compound	symmetry	system	theory	result	lab value
half-Heusler yttrium platinum antimonide	-	compare: elements	GGA-PBEsol	V_PBEsol 23.20 Å^3/atom; E_f (PBEsol) -1.234 eV per atom	volume = 23.05 Å³/atom (diffraction)
Ce1 F2 O1	Pnma, #62	-	the learned potential PET-OMATPES, at its own relaxed structure and not DFT's	MLIP-relaxed volume 13.48 Å^3/atom; E_f (MLIP energies, MLIP-relaxed geometries) -3.873 eV per atom; energy relative to competing phases from a machine-learning potential at its own optimized geometries 32 meV/atom	-
lithium aluminium sulfate (LiAl(SO4)2)	P-4, #81	-	PBE0	calculated direct band gap 8.50 eV; density ρ 2.05 g/cm3	-
O4 Sr1 Tl2	Fd-3m, #227	-	HSE	bulk modulus calculated with the HSE06 hybrid functional 113 GPa; HSE06 shear modulus G 24 GPa; Young's modulus E from the HSE06 hybrid functional 66 GPa	-
VPO4	I-4	-	GGA-PBE	highest magnetic moment on any atom 1.44 μB; μ0M 0.22 T; energy of the lowest non-ferromagnetic order relative to the ferromagnetic state 7 meV per magnetic atom	VPO4 (Cmcm): ordered moment = 0.8 μB (for V, 2 K, neutron powder diffraction)
O6 Rb1 U2	Pmc21, #26	-	r²SCAN	calculated direct band gap 0.55 eV	-
K2TlBi	Fm-3m	-	r2SCAN+rVV10	formation enthalpy -0.33 eV per atom	-
cadmium tellurite (CdTeO3)	R-3, #148	-	HSE	calculated energy band gap 3.99 eV	CdTeO3 (phase not stated): band gap = 3.9 eV (direct)